DFT results

According to PBE, ordered In0.5Ga0.5N (R3m, No. 160) has a volume of 13.9 Å³ per atom.
Experiment gives CsI (Pm-3m) a volume of 47.62 Å³/atom (diffraction). According to PET-OMat-S+D3(BJ) (machine-learned potential), CsCl-type CsI has a volume of 47.7 Å³ per atom.
According to vdW-DF-cx, InSbTe3 (Cm, No. 8) has a volume of 31.4 Å³ per atom.
At the MACE-MPA-0+D3(BJ) (machine-learned potential) level, ordered SrZr0.5Ti0.5O3 (P4/mmm, No. 123) shows a volume of 13.3 Å³ per atom.
According to PBEsol, ordered Si0.5Ge0.5O2 (P6_3mc, No. 186) (remark: doubtful) has a volume of 19.3 Å³ per atom.
At the PBEsol level, chalcopyrite MgSiN2 shows a volume of 10.6 Å³ per atom.
According to EAM (force field), Al2NiTa (I-4m2, No. 119) (-3% axial strain in the [001] direction) (remark: doubtful: it relaxed to a cell whose proportions differ from the given one's by over 8%) has a volume of 15.2 Å³ per atom.
According to GFN1-xTB (tight binding), Ga2InBP4 (P3m1, No. 156) (P3m1 chemical order, 20% hetero-pairs) has a volume of 20.6 Å³ per atom.
According to PET-OMAD-S+D3(BJ) (machine-learned potential), Mg3ZnS4 (Pm-3m) has a volume of 16.4 Å³ per atom.
When Sb (Pm-3m) is measured, the volume is 31.55 Å³/atom (diffraction). According to MS2, simple cubic Sb has a volume of 28.5 Å³ per atom.
At the PET-OMat-S+D3(BJ) (machine-learned potential) level, In2SbI (P6_3mc, No. 186) (biaxial ε_∥ = +1%, (0001) plane) shows a volume of 40.7 Å³ per atom.
Experimentally, NbAgO3 (Pbcm) has a volume of 12.15 Å³/atom (292 K, diffraction). According to r²SCAN, cubic NbAgO3 has a volume of 12.4 Å³ per atom.